Ag2CuAl2 [Immm] / DFT-PBE / cell length a: 2.982 Å / unit cell dimension b: 3.923 Å / c-axis length: 13.59 Å / volumetric mass density: 6.962 g/cc / mean nearest-neighbour (NN) spacing: 2.674 Å / shortest Al–X distance (X in the first shell): 2.623 Å
SnBaS2 [R-3m, No. 166], on the lattice of PbSnS2 / DFT-PBE / bulk elastic modulus: 75 GPa
SiC [P-6m2] / RPBE+D3 / electronic density of states near the Fermi level (within about 0.2 eV): 0.285 states/eV per atom / Fermi-surface average of vF: 10.80 10⁵ m/s / energy relative to the Cm phase: 568.0 meV per atom
Ni2CaSi2 [I4/mmm, No. 139], at 6 GPa / BLYP / electronic density of states near the Fermi level (within about 0.2 eV): 0.557 states/eV per atom
SrSnO3 [Imma], +1.5% biaxial strain in the (001) plane / rigid-ion Morse (force field) / strain energy: 5.247 meV per atom / average in-plane normal stress (+ tensile, − compressive): 4.100 GPa
Zn2AsI [R3m, No. 160] / PBE+D3(BJ) / hole conductivity effective mass (directional harmonic mean): 0.129 m₀
ScInAg2O4 [P-3m1, No. 164] / DFT-PBE / mean atomic volume: 15 A^3/atom
InLiNCl [R3m, No. 160] / LAK / calculated bandgap energy: 1.7 eV
WS3 [P6/mmm] / PET-OMAD-S (machine-learned potential) / elastic stiffness coefficient c44: 16.71 GPa / νH: 0.286 / polycrystalline longitudinal sound velocity: 5.434 km/s / transverse wave speed cT in a polycrystalline solid: 2.977 km/s / Debye temperature (elastic): 329.4 K
BiFeO3 [R3c], -1.5% biaxial strain in the (0001) plane / DFT (LDA) (remark: not the ground state) / electronic density of states near the Fermi level (within about 0.2 eV): 0.605 states/eV per atom / spin polarization near the Fermi level: -62.71 % / maximum atom-resolved spin moment: 2.604 Bohr magnetons; vs experimental value: BiFeO3 (R3c): ordered moment 3.9 μB (for Fe, give or take 0.2, including the spin that spreads onto neighbouring oxygen, at 5 K, by inelastic neutron scattering, on a single crystal)
Zr3HfO8 [R-3m, No. 166], at 7.5 GPa / SCAN / calculated bandgap energy: 3.9 eV
rocksalt HfN / DFT-PBEsol / mean atomic volume: 11 A^3/atom; vs experimental value: volume 11.53 Å³/atom (diffraction)
TaNaO3 [R3c, No. 161] / DFT-r2SCAN / calculated bandgap energy: 3.2 eV; vs experimental value: TaNaO3 (Pnma): optical gap 4.0 eV (at room temperature, from the onset of optical absorption)
NiCoGe2 [Pmc2_1, No. 26], +0.5% uniaxial strain along [010] / DFT (LDA) / mean atomic volume: 13 A^3/atom
Ba2SbI [P4/mmm, No. 123], +0.8% biaxial strain in the (001) plane / DFT-PBE / mean atomic volume: 46 A^3/atom
MgSiO3 [R32, No. 155] / HSE06@PBE / calculated bandgap energy: 6.8 eV; vs experimental value: MgSiO3 (enstatite, Pbca): band gap 8.8 eV (300 K, normal-incidence specular reflectance)
Ga4PAs3 [Amm2, No. 38] / PBE0@PBE / calculated bandgap energy: 2.3 eV; vs experimental value: Ga4PAs3 (alloy, F-43m): band gap 1.72 eV (film, photoluminescence)
AlGa5N6 [P3m1, No. 156] / PET-OMAD-S (machine-learned potential) / mean atomic volume: 11 A^3/atom
K2SeO [P6_3mc, No. 186] / TPSS / CBM effective mass: 0.73 m₀
Ru2CuP2I2 [F-43m, No. 216] / DFT-PBE / calculated bandgap energy: 0.0 eV
ReWS4, sheet / LDA (VWN) / electronic density of states near the Fermi level (within about 0.2 eV): 0.536 states/eV per atom
WVS2Se2 [P-6m2], +2% uniaxial strain along [1-100] / PBE+D3(BJ) / total magnetic moment per atom: 0.1 μB/atom
CdGeP2 [R3m, No. 160], +3% biaxial strain in the (0001) plane, other dimensions held / DFT (LDA) / electronic density of states near the Fermi level (within about 0.2 eV): 0.260 states/eV per atom / strain energy: 18.53 meV per atom / average in-plane normal stress (+ tensile, − compressive): 4.202 GPa
InTlHg4Sr2 [R-3m, No. 166], -3.6% uniaxial strain along [0001], other dimensions held / DFT-PBE / electronic density of states near the Fermi level (within about 0.2 eV): 0.496 states/eV per atom / strain energy: 5.837 meV per atom / uniaxial tensile stress (negative in compression): -2.074 GPa